Simulation summary

## intermetallic Pd2Ni5 [C2/m]
MEAM (force field) results
shear modulus (Hill average): 70.66 GPa
Young's modulus (Hill average): 188.4 GPa
Poisson's ratio (Hill average): 0.333
longitudinal speed of sound in a polycrystal: 5.358 km/s
transverse speed of sound in a polycrystal: 2.682 km/s
elastic Debye temperature: 388.8 K

## Sr3Zn6SbAs5 [P31m]
PET-OMAD-S (machine-learned potential) results
shear modulus (Hill average): 30.82 GPa
Young's modulus (Hill average): 78.17 GPa
highest zone-centre vibration of the computed cell: 209.7 cm⁻¹
energy of mixing from SrZn2Sb2 and SrZn2As2 in the P-3m1 structure: 7.446 meV/atom
Poisson's ratio (Hill average): 0.268
longitudinal speed of sound in a polycrystal: 4.152 km/s

## WMoS2Se2 [Pm]
SevenNet-l3i5+D3(BJ) (machine-learned potential) results
shear modulus (Hill average): 23.04 GPa
Young's modulus (Hill average): 60.18 GPa
Poisson's ratio (Hill average): 0.306

## Ga3PAsSb [P3m1]
MACE-MPA-0 (machine-learned potential) results
shear modulus (Hill average): 29.79 GPa
Young's modulus (Hill average): 76.34 GPa
elastic constant C11: 98.85 GPa
elastic constant C12: 35.27 GPa
elastic constant C13: 33.63 GPa
elastic constant C33: 122.3 GPa

## rock-salt ScN
LAK results
shear modulus (Hill average): 170.0 GPa
Young's modulus (Hill average): 404.8 GPa
elastic constant C11: 420.6 GPa
elastic constant C12: 116.6 GPa
elastic constant C44: 183.2 GPa
Poisson's ratio (Hill average): 0.191

## Zn2Cd2S3Se [Cm]
Stillinger-Weber (force field) results
shear modulus (Hill average): 32.77 GPa
Young's modulus (Hill average): 84.77 GPa
highest zone-centre vibration of the computed cell: 435.6 cm⁻¹
energy of mixing from Zn4S3Se and Cd4S3Se in the Cm structure: 22.73 meV/atom

## Cd3ZnSe3S [Pm]
Stillinger-Weber (force field) results
shear modulus (Hill average): 33.27 GPa
Young's modulus (Hill average): 84.15 GPa
energy of mixing from Cd3ZnSe4 and Cd3ZnS4 in the Pmm2 structure: 3.131 meV/atom

## Ga2Al2SbP3 [P3m1]
PET-OMAD-S (machine-learned potential) results
shear modulus (Hill average): 33.85 GPa
Young's modulus (Hill average): 87.28 GPa
elastic constant C11: 113.9 GPa
elastic constant C12: 53.43 GPa
elastic constant C13: 33.49 GPa
elastic constant C33: 153.4 GPa

## rock-salt CaSe [Fm-3m]
PET-MAD-S 1.6 (machine-learned potential) results
shear modulus (Hill average): 34.92 GPa
Young's modulus (Hill average): 85.35 GPa
elastic constant C11: 112.8 GPa
elastic constant C12: 20.33 GPa
elastic constant C44: 28.91 GPa
Poisson's ratio (Hill average): 0.222

## In2PSb [P3m1]
DFT (PBE) results
remark: doubtful: the k-mesh, or the interpolation on it, may be too coarse
shear modulus (Hill average): 21.63 GPa
Young's modulus (Hill average): 55.86 GPa
elastic constant C11: 74.08 GPa
elastic constant C12: 33.41 GPa
Poisson's ratio (Hill average): 0.291
longitudinal speed of sound in a polycrystal: 3.804 km/s

## chalcopyrite ZnGeP2 [I-42d]
DFT (PBE) results
shear modulus (Hill average): 47.07 GPa
Young's modulus (Hill average): 116.8 GPa
elastic constant C11: 117.7 GPa
elastic constant C12: 53.99 GPa
elastic constant C13: 53.49 GPa
elastic constant C33: 118.8 GPa

## MnFe3Co4B4 [Amm2]
PET-OMat-S (machine-learned potential) results
shear modulus (Hill average): 126.2 GPa
Young's modulus (Hill average): 314.9 GPa
highest zone-centre vibration of the computed cell: 556.2 cm⁻¹
energy of mixing from FeCoB and MnCoB in the Fmmm structure: 10.49 meV/atom
Poisson's ratio (Hill average): 0.247
longitudinal speed of sound in a polycrystal: 6.911 km/s

## AlIn3S6 [R3]
MACE-MPA-0 (machine-learned potential) results
shear modulus (Hill average): 25.69 GPa
Young's modulus (Hill average): 69.41 GPa
highest zone-centre vibration of the computed cell: 322.1 cm⁻¹
energy of mixing from Al2S3 and In2S3 in the R-3c structure: 15.78 meV/atom
Poisson's ratio (Hill average): 0.351
longitudinal speed of sound in a polycrystal: 5.047 km/s

## GaSb-I
DFT (PBE) results
shear modulus (Hill average): 25.73 GPa
Young's modulus (Hill average): 64.53 GPa
elastic constant C11: 70.08 GPa
elastic constant C12: 30.54 GPa
elastic constant C44: 30.69 GPa
Poisson's ratio (Hill average): 0.254
experimental value: shear modulus 34 GPa (polycrystal, 298 K), Young's modulus 85 GPa (polycrystal, 298 K), C11 88.3 GPa, C12 40.26 GPa (zincblende, 298 K), C44 43.3 GPa (zincblende, single crystal), Poisson's ratio 0.3 (sphalerite)

## HfSnS2Se2 [Cm]
DFT (PBEsol) results
remark: doubtful
shear modulus (Hill average): 21.45 GPa
Young's modulus (Hill average): 53.97 GPa
Poisson's ratio (Hill average): 0.258

## scandium indium aluminum nitride Sc2InAlN4 [Cm]
MACE-MPA-0+D3(BJ) (machine-learned potential) results
shear modulus (Hill average): 134.7 GPa
Young's modulus (Hill average): 335.1 GPa
Poisson's ratio (Hill average): 0.244

## chalcopyrite CdGeAs2 [I-42d]
DFT-LDA results
shear modulus (Hill average): 31.43 GPa
Young's modulus (Hill average): 81.17 GPa
elastic constant C11: 96.13 GPa
elastic constant C12: 50.79 GPa
elastic constant C13: 51.16 GPa
elastic constant C33: 86.24 GPa
experimental value: shear modulus 29.5 GPa, Young's modulus 74 GPa, C11 94.5 GPa (chalcopyrite, single crystal, 290 K, ultrasonic wave velocity), C12 59.6 GPa (tetragonal, single crystal, 298 K), C13 59.7 GPa (chalcopyrite, single crystal, 290 K, ultrasonic wave velocity), C33 83.4 GPa (chalcopyrite, single crystal, 290 K, ultrasonic wave velocity)

## BiSb3Se2Te4 [Cm]
DFT (PBEsol) results
shear modulus (Hill average): 21.01 GPa
Young's modulus (Hill average): 52.20 GPa

## scandium indium aluminum nitride Sc3InAlN5 [R3m]
DFT (PBEsol) results
shear modulus (Hill average): 140.1 GPa
Young's modulus (Hill average): 344.6 GPa
elastic constant C11: 414.3 GPa
elastic constant C12: 124.1 GPa

## BaSrSnTiO6 [F-43m]
rigid-ion Morse (force field) results
shear modulus (Hill average): 90.58 GPa
Young's modulus (Hill average): 228.6 GPa
highest zone-centre vibration of the computed cell: 832.6 cm⁻¹
Poisson's ratio (Hill average): 0.262
longitudinal speed of sound in a polycrystal: 6.734 km/s
transverse speed of sound in a polycrystal: 3.825 km/s

## intermetallic MnFe2Ni9 [P-3m1]
MEAM (force field) results
shear modulus (Hill average): 82.38 GPa
Young's modulus (Hill average): 214.7 GPa
elastic constant C11: 303.9 GPa
elastic constant C12: 126.0 GPa
elastic constant C13: 113.1 GPa
elastic constant C33: 321.4 GPa

## hafnium tantalum niobium carbide HfTaNbC3 [Imm2]
PET-OMAD-S (machine-learned potential) results
shear modulus (Hill average): 156.8 GPa
Young's modulus (Hill average): 394.6 GPa
Poisson's ratio (Hill average): 0.259
longitudinal speed of sound in a polycrystal: 6.354 km/s
transverse speed of sound in a polycrystal: 3.626 km/s
elastic Debye temperature: 534.0 K

## Y2Sc2AlInN6 [P2/m]
DFT (PBEsol) results
shear modulus (Hill average): 111.6 GPa
Young's modulus (Hill average): 279.9 GPa
highest zone-centre vibration of the computed cell: 662.1 cm⁻¹
Poisson's ratio (Hill average): 0.254
longitudinal speed of sound in a polycrystal: 7.750 km/s
transverse speed of sound in a polycrystal: 4.449 km/s

## aluminum indium gallium phosphide AlIn2GaP4 [Pm]
DFT (PBEsol) results
shear modulus (Hill average): 38.65 GPa
Young's modulus (Hill average): 99.06 GPa
energy of mixing from In3GaP4 and Al3GaP4 in the Pm structure: -2.238 meV/atom
Poisson's ratio (Hill average): 0.282
Vickers hardness (empirical estimate): 5.836 GPa
longitudinal speed of sound in a polycrystal: 5.554 km/s

## MnCoFeNi5 [P4/mmm]
PET-OMat-S (machine-learned potential) results
shear modulus (Hill average): 78.34 GPa
Young's modulus (Hill average): 198.4 GPa
elastic constant C11: 182.7 GPa
elastic constant C12: 109.5 GPa
elastic constant C13: 116.5 GPa
elastic constant C33: 234.4 GPa

## Ti4Ni4PtGeSi2 [Pm]
PET-OMat-S (machine-learned potential) results
shear modulus (Hill average): 68.23 GPa
Young's modulus (Hill average): 180.1 GPa
highest zone-centre vibration of the computed cell: 412.7 cm⁻¹
energy of mixing from Ti2Ni2GeSi and Ti2Ni2PtSi in the P21/m structure: 10.12 meV/atom
Poisson's ratio (Hill average): 0.320
longitudinal speed of sound in a polycrystal: 5.862 km/s

## In2GaAl2AsSb4 [C2]
PET-OMAD-S (machine-learned potential) results
shear modulus (Hill average): 24.29 GPa
Young's modulus (Hill average): 62.50 GPa
highest zone-centre vibration of the computed cell: 322.1 cm⁻¹
energy of mixing from Ga3Al2AsSb4 and In3Al2AsSb4 in the Imm2 structure: 3.090 meV/atom
Poisson's ratio (Hill average): 0.286
Vickers hardness (empirical estimate): 3.669 GPa

## Ag4AlGa3Se4Te4 [C2]
PET-OMat-S+D3(BJ) (machine-learned potential) results
shear modulus (Hill average): 13.00 GPa
Young's modulus (Hill average): 35.87 GPa
highest zone-centre vibration of the computed cell: 346.3 cm⁻¹
energy of mixing from AgAlSeTe and AgGaSeTe in the I212121 structure: 0.271 meV/atom

## Na7LiB4O10 [P1]
MACE-MPA-0 (machine-learned potential) results
shear modulus (Hill average): 18.25 GPa
Young's modulus (Hill average): 48.41 GPa
highest zone-centre vibration of the computed cell: 1312 cm⁻¹
energy of mixing from Na4B2O5 and Li4B2O5 in the C2/c structure: 10.82 meV/atom
Poisson's ratio (Hill average): 0.326
longitudinal speed of sound in a polycrystal: 5.432 km/s

## zinc-blende BP
optB88-vdW results
shear modulus (Hill average): 163.9 GPa
Young's modulus (Hill average): 366.0 GPa
elastic constant C11: 340.4 GPa
elastic constant C12: 68.19 GPa
elastic constant C44: 185.7 GPa
Poisson's ratio (Hill average): 0.116
experimental value: shear modulus 136 GPa, Young's modulus 362 GPa (polycrystal, nanoindentation), C11 315 GPa (cubic, single crystal, 298 K), C12 100 GPa (zincblende, 298 K, Brillouin scattering), C44 190 GPa (single crystal, picosecond interferometry at room temperature), Poisson's ratio 0.19

## HfTiGe2Si2 [C2]
PET-MAD-S 1.6 (machine-learned potential) results
shear modulus (Hill average): 83.28 GPa
Young's modulus (Hill average): 201.6 GPa

## tin lead selenide SnPb3Se4 [Pm-3m]
DFT (PBEsol) results
remark: doubtful
shear modulus (Hill average): 29.72 GPa
Young's modulus (Hill average): 75.49 GPa
Poisson's ratio (Hill average): 0.270
longitudinal speed of sound in a polycrystal: 3.467 km/s
transverse speed of sound in a polycrystal: 1.946 km/s
elastic Debye temperature: 212.5 K